{"formula": "Mg31Zn8RuO40", "sg": "P4/mmm", "xc": "r²SCAN", "crystal density [g/cm^3]": 4.45, "decomposition energy (negative if stable) [meV per atom]": 36, "cohesive energy [eV atom⁻¹]": 4.93}
{"formula": "Ca2 Ge1 I2 Sr1", "sg": "No. 5", "case": "(001) slab, slab: large", "xc": "the study of adsorption in HSE06 (starting from r2SCAN+rVV10's structures)", "CO adsorption energy (HSE06) [eV]": -0.60}
{"formula": "Ge2 Nb1 Zr2", "sg": "No. 127", "case": "(100) slab", "xc": "r²SCAN", "surface energy per unit area [J/m²]": 2.1}
{"formula": "La1 N3 Sr1", "sg": "No. 63", "case": "(100) slab", "xc": "r²SCAN", "surface energy per unit area [J/m²]": 0.4}
{"formula": "ordered GeTe₀.₄S₁.₆", "sg": "No. 82", "case": "(100) slab", "xc": "r²SCAN", "surface energy per unit area [J/m²]": 0.4}
{"formula": "Al3 Fe1 Nb1 Sc1", "sg": "No. 166", "xc": "r²SCAN", "formation energy [eV atom⁻¹]": -0.4}
{"formula": "Cu15 Ga16 Te32 Tl1", "sg": "No. 1", "xc": "HSEsol", "total magnetic moment per atom [μB per atom]": 0.0}
{"formula": "Cr1 In36 Mg3 N40", "sg": "No. 6", "case": "(100) slab, no spin", "xc": "r²SCAN", "surface energy per unit area [J/m²]": 1.0}
{"formula": "As4 Cu1 In1 Si2", "sg": "No. 82", "case": "neutral vacancy on the Cu sublattice (VCu), Cu-rich", "xc": "r2SCAN+rVV10", "defect formation energy [eV]": 0.7}
{"formula": "Li4 Mo4 N16 Re3 Ta3", "sg": "No. 38", "case": "(101) slab", "xc": "GGA-PBEsol", "remark": "may be polar", "surface energy per unit area [J/m²]": 2.3}
{"formula": "Gd1 Pd15 Sb1 Se31", "sg": "No. 1", "xc": "r2SCAN+rVV10", "mean atomic volume [A^3/atom]": 22}
{"formula": "Al7 Cr3 Te14", "sg": "No. 147", "xc": "r2SCAN+rVV10", "crystal density [g/cm^3]": 4.88, "decomposition energy (negative if stable) [meV per atom]": 33, "cohesive energy [eV atom⁻¹]": 3.49, "DOS at EF [per eV per atom]": 0.20}
{"formula": "Hf1 O8 Sn3", "sg": "No. 65", "xc": "r²SCAN", "mean atomic volume [A^3/atom]": 12}
{"formula": "Ca2 Cd1 O3", "sg": "No. 63", "case": "(001) slab", "xc": "r²SCAN", "ionization potential [eV]": 4.6}
{"formula": "In1 Se2 Y1", "sg": "No. 166", "xc": "r²SCAN", "crystal density [g/cm^3]": 5.25, "decomposition energy (negative if stable) [meV per atom]": 37, "cohesive energy [eV atom⁻¹]": 4.40}
{"formula": "B1 Ir2 Zn2", "sg": "No. 71", "case": "(100) slab", "xc": "r2SCAN+rVV10", "surface energy per unit area [J/m²]": 1.5}
{"formula": "Li1 O6 Sb1 Sn1 Zn1", "sg": "No. 146", "xc": "r2SCAN+rVV10", "energy separation to the next conduction band at the CBM [eV]": 4.39, "closest approach in energy of the top valence band to the next lower band around the VBM [eV]": 0.00, "minimum eigenvalue of the hole effective-mass tensor [mₑ]": 3.12, "highest hole effective mass in any crystal direction [mₑ]": 4.08, "splitting between the spin-up and spin-down valence band maxima [eV]": 0.00, "energy separation between the highest and second-highest valence bands at the VBM k-point [eV]": 0.15}
{"formula": "B5 Ir1 Nb1 Pt1 Ti1", "sg": "No. 164", "case": "(0001) slab", "xc": "r²SCAN", "surface energy per unit area [J/m²]": 2.5}
{"formula": "Ba1 Mo2 O8 Rb2", "sg": "No. 166", "case": "(0001) slab", "xc": "band alignment in G0W0 (on r2SCAN's bands)", "remark": "the crystal distorts in a learned potential", "IP (G0W0, most stable surface) [eV]": 6.92, "EA (G0W0, most stable surface) [eV]": -0.40}
{"formula": "Al8 Cr7 Se20", "sg": "No. 160", "xc": "r2SCAN+rVV10", "E_exf [meV/Å^2]": 15.8}
{"formula": "C1 In1 Nb2 S2", "sg": "No. 166", "xc": "r²SCAN", "elastic shear modulus [GPa]": 35, "Young's modulus E [GPa]": 93}
{"formula": "Al1 O5 Pt1 Y1", "sg": "No. 55", "case": "(100) slab", "xc": "r²SCAN", "surface energy per unit area [J/m²]": 1.4}
{"formula": "LuTaO₄ (lutetium tantalate)", "sg": "No. 13", "xc": "HSE", "formation energy [eV atom⁻¹]": -3.4}
{"formula": "Ba2 K1 O9 Ru2 Sr1", "sg": "No. 194", "case": "(101̄4) slab", "xc": "r²SCAN", "surface energy per unit area [J/m²]": 0.7}
{"formula": "H2 O4 Rh1 Tl1", "sg": "No. 15", "xc": "r2SCAN+rVV10", "bulk modulus B [GPa]": 107}
{"formula": "Zn2SnGe2O8", "sg": "C2/c", "xc": "r²SCAN", "theoretical VBM–CBM gap [eV]": 2.1}
{"formula": "Ti13S24", "sg": "P-1", "xc": "r²SCAN", "elastic shear modulus [GPa]": 36, "Young's modulus E [GPa]": 85}
{"formula": "Gd1 Na1 O48 V16 Zn6", "sg": "No. 1", "xc": "r²SCAN", "crystal density [g/cm^3]": 4.40, "decomposition energy (negative if stable) [meV per atom]": 19, "cohesive energy [eV atom⁻¹]": 5.55}
{"formula": "Al2 Ti1 V1", "sg": "No. 139", "xc": "r²SCAN", "mean atomic volume [A^3/atom]": 15}
{"formula": "ordered Mg₀.₅Cd₀.₅As₂", "sg": "No. 22", "xc": "r²SCAN", "formation energy [eV atom⁻¹]": -0.3}
{"formula": "Ta2NiS6", "sg": "C2/m", "xc": "r2SCAN+rVV10", "crystal density [g/cm^3]": 5.94, "decomposition energy (negative if stable) [meV per atom]": -6, "cohesive energy [eV atom⁻¹]": 5.43, "DOS at EF [per eV per atom]": 0.13}
{"formula": "zincblende cobalt(II) oxide", "sg": "No. 216", "xc": "r2SCAN+U", "mean atomic volume [A^3/atom]": 12, "experimental value": "CoO (Fm-3m): volume 9.65 Å³/atom (diffraction)"}